Formula  Symmetry  Functional  Result  measured
SrZn₂P₂  #164  GW (G0W0@r2SCAN)  calculated least direct gap 1.89 eV; quasiparticle weight at valence top 0.77; quasiparticle weight at conduction bottom 0.79; calculated band gap with spin-orbit coupling 1.66 eV; calculated least direct gap with spin-orbit coupling 1.87 eV  smallest direct gap = 1.89 eV (powder, diffuse reflectance), band gap = 1.7 eV (powder, diffuse reflectance)
Ba6P3N  R-3  r2SCAN+rVV10  mean Bader basin volume (Ba) 32.4 Å³; mean Bader basin volume (P) 48.7 Å³; mean Bader basin volume (N) 22.5 Å³  -
Na₂PbCuF₆  #14  r2SCAN+U  mean Bader charge (Na) 0.90 e; mean Bader charge (Pb) 1.59 e; mean Bader charge (Cu) 1.42 e; mean Bader charge (F) -0.80 e  -
Ni₂CoO₂(BO₃) ludwigite  -  r2SCAN+U  nearest neighbours (B–O) 1.36 Å; nearest neighbours (Co–O) 1.91 Å; nearest neighbours (Ni–O) 1.96 Å  -